formula; space group; case; method; remark; result; lab value
Al2BAs3; No. 156; +0.5% uniaxial strain along [0001]; DFT (r2SCAN); -; average volume per atom 20.0 Å³ per atom; -
Heusler MnPd2In; -; -; HISS; -; magnetic moment 1.21 μB per atom; -
Ta2CoAl3; No. 166; -; hybrid DFT (HSE06); without LO-TO splitting; highest Γ-point phonon frequency 549 cm⁻¹; -
Cu3Au-type HfPt3; -; -; DFT-LDA; -; density of states within about 0.2 eV of the Fermi energy 0.073 states/eV per atom; -
cubic aluminum antimonide; -; -; DFT (r2SCAN); -; calculated energy gap 1.50 eV; band gap 1.6 eV
Cr6O; No. 162; -; DFT (PBEsol); -; incompressibility 272 GPa; -
In2Ga3P4As; No. 160; -; r²SCAN-L; -; E_f -0.37 eV atom⁻¹; -
B4P2NSb; No. 115; -; rev-vdW-DF2; without LO-TO splitting; highest Γ-point phonon frequency 818 cm⁻¹; -